Relaxed structures from a DFT study of GaP (F-43m) with Si on 1.56% of the P sites (3.9×10²⁰ cm⁻³); periodic array of neutral dopants, at the undoped r2SCAN lattice

They can include metastable forms, forms that only their symmetry keeps from distorting, and reference structures, such as a clean host or a free molecule. Many lattices were held, and may come from another functional.

A doped cell (64 Ga, 63 P and 1 Si atoms), relaxed in r2SCAN on the undoped crystal's lattice:
128
Lattice="0 10.904 10.904 10.904 0 10.904 10.904 10.904 0" pbc="T T T"
Ga 2.73 2.73 0.006
Ga 5.448 5.448 0.006
Ga 8.18 8.18 0.002
Ga 10.902 10.902 0.002
P 1.371 1.371 1.355
P 4.089 4.089 1.368
P 6.807 6.807 1.355
Si 9.541 9.541 1.363
Ga 5.452 2.726 2.729
Ga 2.726 5.452 2.729
Ga 8.178 5.46 2.726
Ga 5.46 8.178 2.726
Ga 10.902 8.18 2.724
Ga 8.18 10.902 2.724
Ga 13.622 10.904 2.726
Ga 10.904 13.622 2.726
P 4.088 1.362 4.088
P 1.362 4.088 4.088
P 6.816 4.09 4.088
P 4.09 6.816 4.088
P 9.549 6.807 4.097
P 6.807 9.549 4.097
P 12.275 9.533 4.097
P 9.533 12.275 4.097
Ga 8.178 8.178 5.444
Ga 10.904 10.904 5.444
Ga 5.452 0.003 5.452
Ga 2.726 2.726 5.452
Ga 8.175 2.726 5.452
Ga 10.898 5.448 5.456
Ga 0.003 5.452 5.452
Ga 5.452 5.452 5.452
Ga 2.726 8.175 5.452
Ga 13.634 8.184 5.456
Ga 5.448 10.898 5.456
Ga 8.184 13.634 5.456
P 6.816 1.362 6.816
P 4.089 4.089 6.815
P 9.536 4.089 6.815
P 1.362 6.816 6.816
P 6.816 6.816 6.814
P 12.268 6.814 6.812
P 4.089 9.536 6.815
P 9.541 9.541 6.811
P 14.993 9.546 6.815
P 6.814 12.268 6.812
P 12.266 12.266 6.814
P 9.546 14.993 6.815
Ga 5.452 2.726 8.178
Ga 10.898 2.73 8.174
Ga 2.726 5.452 8.178
Ga 8.175 5.452 8.178
Ga 13.629 5.453 8.179
Ga 5.452 8.175 8.178
Ga 10.904 8.178 8.175
Ga 16.352 8.184 8.174
Ga 2.73 10.898 8.174
Ga 8.178 10.904 8.175
Ga 13.63 10.907 8.178
Ga 19.082 10.904 8.186
Ga 5.453 13.629 8.179
Ga 10.907 13.63 8.178
Ga 8.184 16.352 8.174
Ga 10.904 19.082 8.186
P 9.549 1.371 9.533
P 6.816 4.088 9.542
P 12.268 4.086 9.54
P 4.088 6.816 9.542
P 9.542 6.814 9.54
P 14.996 6.814 9.54
P 1.371 9.549 9.533
P 6.814 9.542 9.54
P 12.268 9.54 9.54
P 17.711 9.533 9.533
P 4.086 12.268 9.54
P 9.54 12.268 9.54
P 14.994 12.266 9.542
P 6.814 14.996 9.54
P 12.266 14.994 9.542
P 9.533 17.711 9.533
Ga 10.903 5.449 10.904
Ga 5.452 5.452 10.901
Ga 8.177 8.177 10.903
Ga 13.633 8.178 10.904
Ga 5.449 10.903 10.904
Ga 10.905 10.905 10.903
Ga 16.364 10.904 10.904
Ga 8.178 13.633 10.904
Ga 13.63 13.63 10.901
Ga 19.082 13.622 10.904
Ga 10.904 16.364 10.904
Ga 13.622 19.082 10.904
P 9.541 4.085 12.267
P 6.814 6.814 12.268
P 12.268 6.814 12.266
P 4.085 9.541 12.267
P 9.541 9.541 12.267
P 14.997 9.541 12.267
P 6.814 12.268 12.266
P 12.268 12.268 12.268
P 17.711 12.275 12.275
P 9.541 14.997 12.267
P 14.993 14.993 12.262
P 12.275 17.711 12.275
Ga 8.178 5.449 13.629
Ga 5.449 8.178 13.629
Ga 10.905 8.177 13.631
Ga 8.177 10.905 13.631
Ga 13.633 10.904 13.629
Ga 10.904 13.633 13.629
Ga 16.352 13.634 13.624
Ga 13.634 16.352 13.624
P 9.54 6.814 14.994
P 6.814 9.54 14.994
P 12.268 9.542 14.994
P 9.542 12.268 14.994
P 14.996 12.268 14.994
P 12.268 14.996 14.994
P 17.718 14.99 14.994
P 14.99 17.718 14.994
Ga 8.178 8.178 16.359
Ga 10.904 10.904 16.359
Ga 13.629 13.629 16.355
Ga 16.357 16.357 16.355
P 9.541 9.541 17.723
P 12.268 12.268 17.722
P 14.993 14.993 17.719
P 17.718 17.718 17.722
